Simulation summary

SnGe2Si3N8 (Pm), neutral Sn_i center, simulation box of 42 atoms | PBE0 | calculated largest eigenvalue gap in the neighborhood of the Fermi level 3.261 eV | calculated gap between the highest occupied and lowest unoccupied levels 3.261 eV
CuAu-type LiBi(1 1 0) surface, thickness t = 14.2 Å | r2SCAN+D3(BJ) | work function Φ 3.8 eV
Hf3ZrS5Se3 (Pm), I substituting for S (site 3 of 5), 1 in 10 | rVV10 (remark: doubtful: it includes the strain energy of another functional's geometry) | substitutional energy 0.9 eV
CaPbTe2, (11-20) film, around 9 Å thick, {110} surface in the parent cubic setting, substitutional Se on the outermost Te sites | DFT-LDA | IP 4.7 eV
elemental lead (Pb), (0001) film, thickness ≈ 15 Å, Sb substituted for the outermost Pb | GGA-PBEsol | work function Φ 4.6 eV
MoSnSi(0001) surface (P3_212), thickness t = 7.0 Å | GGA-PBEsol | work function Φ 4.3 eV
vacancy-ordered double perovskite cesium chlorostannate | GGA-PBEsol | V/N 31 Å3/atom; vs experiment: volume 30.77 Å³/atom (diffraction)
tungsten(IV) sulfide (WS2) (P6_3/mmc), sheet, 3 ML | rev-vdW-DF2 | calculated bandgap 1.1 eV; vs experiment: WS2 (monolayer, P63/mmc): optical gap 2.03 eV (monolayer, 8 K, photoluminescence microscopy)